Crystal & Symmetry & Case & Method & Remark & Result & lab value \\
\hline
tetragonal MoGeSi & I4mm & - & LDA & doubtful: it includes the strain energy of another functional's geometry & E$_{form}$ -0.36 eV per atom & - \\
rhombohedral InNaS$_{2}$ & R-3m & -1.2% (0001) biaxial strain & PBE & - & cell volume per atom 21.2 Å3/atom & unstrained InNaS2 (R-3m): volume = 20.76 Å³/atom (diffraction) \\
orthorhombic Zn$_{2}$MgO$_{3}$ & Cmc2$_{1}$ & Cmc21-type order, 56% pairs of dissimilar atoms & MACE-MPA-0 (machine-learned potential) & - & energy relative to the Cmc21 ordering with 33% unlike pairs -3.933 meV per atom & - \\
monoclinic AlBNSb & Cm & -1.5% uniaxial deformation along [010] & PBEsol & - & cell volume per atom 15.5 Å3/atom & - \\
NiAs-type MoN & P6$_{3}$/mmc & ε$_{biax}$ = +1% in the (0001) plane, all other strains zero & PET-OMAD-S (machine-learned potential) & - & strain-induced change in total energy 4.419 meV per atom; average in-plane stress (tensile positive) 7.106 GPa & - \\
trigonal LuLaO$_{3}$ & P3m1 & - & PBE & - & E$_{form}$ -3.45 eV per atom & - \\
rhombohedral AlGa$_{4}$P$_{2}$As$_{3}$ & R3m & - & LDA & - & E$_{form}$ -0.38 eV per atom & - \\
PbMgTa2N4 & I-4m2 & - & LAK & - & mean density of states in a window of roughly ±0.2 eV centred on E$_{F}$ 0.403 states/eV per atom & - \\
orthorhombic InPb$_{2}$N & Cmcm & - & PET-MAD-S 1.6 (machine-learned potential) & - & E$_{form}$ 0.38 eV per atom & - \\
cubic BiFeV & F-43m & - & AM05 & - & elastic stiffness constant C$_{44}$ 12.38 GPa; Poisson's ratio (Voigt–Reuss–Hill average) 0.410; longitudinal wave velocity of the polycrystalline aggregate 4.335 km/s; aggregate shear-wave velocity V$_{S}$ 1.689 km/s; elastic Debye temperature θ$_{D}$ 223.2 K & - \\
PbMo$_{6}$S$_{8}$ Chevrel phase & - & ε$_{biax}$ = +3% in the (0001) plane, all other strains zero & PBEsol & doubtful & mean density of states in a window of roughly ±0.4 eV centred on E$_{F}$ 0.501 states/eV per atom & - \\
A15 Mo3Ga & Pm-3n & +0.75% biaxial strain in the (001) plane & PBE & - & cell volume per atom 15.4 Å3/atom & unstrained Mo3Ga (Pm-3n): volume = 15.05 Å³/atom (35 K, diffraction) \\
monoclinic W$_{4}$SSe$_{6}$Te & Cm & ε$_{biax}$ = -2.25% in the (100) plane, all other strains zero & r2SCAN+D3(BJ) & doubtful & electron band mass 0.44 m_e & - \\
monoclinic ZrTaTe$_{4}$ & P2/m & - & PBE+D3(BJ) & - & cell volume per atom 26.7 Å3/atom & - \\
Mg2Zn2Se3Te & Pm & - & PBEsol & - & theoretical bandgap energy 1.38 eV & - \\
orthorhombic ordered Si$_{0.5}$Ge$_{0.5}$ & Pmma & ε$_{biax}$ = +1% in the (001) plane, all other strains zero & Tersoff (force field) & without LO-TO splitting & maximum zone-center phonon frequency (no LO-TO splitting) 497 cm^-1 & Si0.5Ge0.5 (diamond-type random alloy, Fd-3m): highest zone-centre phonon = 490 cm⁻¹ (film, 300 K, Raman scattering) \\
monoclinic VNbO$_{5}$ & Cm & pressurized to 12 GPa & PBEsol & - & cell volume per atom 12.0 Å3/atom & - \\
rhombohedral MnLiF$_{3}$ & R-3 & -1% (11-20) biaxial strain & PBEsol & - & max. atomic spin moment m$_{s}$ 4.073 Bohr magnetons; strain-induced change in total energy 0.646 meV per atom; average in-plane stress (tensile positive) -0.880 GPa & - \\
PdCo2 & C2/m & - & PBE & - & D$_{calc}$ 9.890 g cm⁻³; nearest-neighbor distance averaged over all atoms 2.534 Å; unit-cell parameter a 11.22 Å; lattice parameter b 2.627 Å; c lattice constant 5.240 Å; lattice parameter β (conventional cell) 102.8 ° & - \\
tetragonal Ni$_{3}$CoGe$_{8}$ & P4/mmm & at the lattice parameters of CoNi$_{3}$Si$_{8}$ & r2SCAN & - & mean density of states in a window of roughly ±0.4 eV centred on E$_{F}$ 0.225 states/eV per atom & - \\
PtNi5 & P2/m & - & TPSS & - & total magnetic moment per atom 0.61 Bohr magnetons per atom & - \\
rhombohedral Cr$_{3}$FeO$_{7}$ & R-3 & - & PBE+U & - & E$_{form}$ -1.94 eV per atom & - \\
Mg3Zn2O5 & C2/m & - & rigid-ion Morse (force field) & - & cell volume per atom 9.3 Å3/atom & - \\
monoclinic ZnHg$_{2}$Se$_{3}$ & C2 & - & r2SCAN+D3(BJ) & - & directionally averaged hole effective mass (harmonic mean) 1.058 m_e & - \\
tetragonal WHfO$_{5}$ & I4mm & - & PET-OMAD-S+D3(BJ) (machine-learned potential) & without LO-TO splitting & maximum zone-center phonon frequency (no LO-TO splitting) 1031 cm^-1 & - \\
AgCuAl & P3m1 & at 9 GPa & EAM (force field) & - & wavenumber of the lowest-lying optical phonon at the Brillouin zone centre (negative if imaginary) 83.40 cm^-1 & - \\
orthorhombic TiZrSr$_{2}$O$_{6}$ & Pmm2 & - & PBEsol & - & cell volume per atom 13.1 Å3/atom & - \\
PtPdRu2Si4 & Pm & - & PBEsol & doubtful: it includes the strain energy of another functional's geometry & E$_{form}$ -0.70 eV per atom & - \\
monoclinic Bi$_{2}$As$_{4}$SeTe$_{8}$ & Cm & - & r2SCAN+D3(BJ) & - & electron band mass 0.09 m_e & - \\
trigonal Ga$_{3}$PAs$_{2}$ & P3m1 & - & SCAN & - & theoretical minimum direct band gap 0.868 eV & - \\
orthorhombic InScY$_{2}$N$_{4}$ & Cmme & - & r2SCAN & - & E$_{form}$ -1.50 eV per atom & - \\
tetragonal ordered Zr$_{0.5}$Ti$_{0.5}$Se$_{2}$ & P-4m2 & pressurized to 4.5 GPa & PBEsol & doubtful & mean density of states in a window of roughly ±0.2 eV centred on E$_{F}$ 0.145 states/eV per atom & - \\